First-principles data

Compound	Space group	System	Functional	Remark	Result	experiment
TeSbI	#156	-	rVV10	-	lowest optical phonon at the zone centre (negative if imaginary) 61.83 cm⁻¹; mean lattice thermal conductivity at 300 K 2.019 W/(m K); lattice thermal conductivity across the c axis at 300 K 2.566 W/(m K); mean lattice thermal conductivity at 300 K with a single isotope of each element 2.028 W/(m K)	-
MgScIrPt	#216	-	LDA	-	volume 15.3 Å³ per atom	-
Pd3CuSn2	P4/mmm	-	MACE-MPA-0 (machine-learned potential)	-	formation energy -0.33 eV per atom	-
SrCu	#166	-	PBEsol+D3(BJ)	-	formation energy 0.01 eV per atom	-
Pb₂CuZnO₄	#123	-	PBEsol+U	-	density of states within about 0.2 eV of the Fermi level 0.103 states/eV per atom	-
CsAlSe₂	#40	fixed CsAlTe₂ cell	EV93	-	calculated band gap 2.66 eV	-
LaV₂CoIr	#63	-	PBEsol	-	formation energy -0.26 eV per atom	-
ordered Mg₁.₅Zn₀.₅SnO₄	#166	-	r²SCAN	without LO-TO splitting	highest zone-center phonon frequency 721 cm⁻¹	-
Mg2NiPd	Fm-3m	-	vdW-DF2	-	formation energy -0.54 eV per atom	-
wurtzite GaN	#186	+1.2% axial strain in the [1-100] direction	GFN1-xTB (tight binding)	-	volume 13.0 Å³ per atom	unstrained GaN (P63mc): volume 11.52 Å³/atom (diffraction)
Bi₂GeO₅	#36	-0.75% isotropic strain within the (100) plane	r²SCAN	-	lowest optical phonon at the zone centre (negative if imaginary) 55.79 cm⁻¹; mean electronic relative permittivity 4.861; long-wavelength refractive index (mean over directions) 2.205	-
CsRb₂P	#225	-	PBEsol+D3(BJ)	-	mean electron effective mass 0.31 electron masses	-